Computed values

When O8SnTi2Zr (#82) (-2.4% uniaxial strain along [001]) is calculated with GGA-PBEsol, the volume is 10.5 Å³ per atom.
We ran rev-vdW-DF2 on NbTaTe4 (#187) (-2% biaxial strain in the (0001) plane) and found that its density of states within about 0.2 eV of the Fermi level is 1.026 states/eV per atom and its mean in-plane stress, positive in tension is -2.744 GPa.
We ran GGA-PBEsol on DyBi2O4Br (P4/mmm) (on the lattice of DyBi2O4Cl) and found that its largest spin moment on one atom is 4.907 μB.
We ran mBJ on HfSiC2 (P63mc) (-0.8% biaxial strain in the (0001) plane) and found that its mean electron effective mass is 0.63 electron masses.
When CdIn2SnSb4 (Cm) (+0.75% biaxial strain in the (001) plane) is calculated with GGA-PBEsol, the longest distance from Cd to its first shell of neighbours is 2.850 Å and the strain normal to the (001) plane is -0.767 %.
When InScN2 (P-4m2) is calculated with PET-OMAD-S (machine-learned potential), the volume is 14.8 Å³ per atom.
When CGa3Ni9 (#123) is calculated with GGA-PBE, the formation energy is -0.24 eV per atom.
When Ba2O6SnZr (#225) is calculated with GGA-PBEsol, the calculated band gap is 4.13 eV. In the lab, BaZr0.5Sn0.5O3 (alloy, Pm-3m) shows a band gap of 4.2 eV (UV-vis diffuse reflectance at room temperature).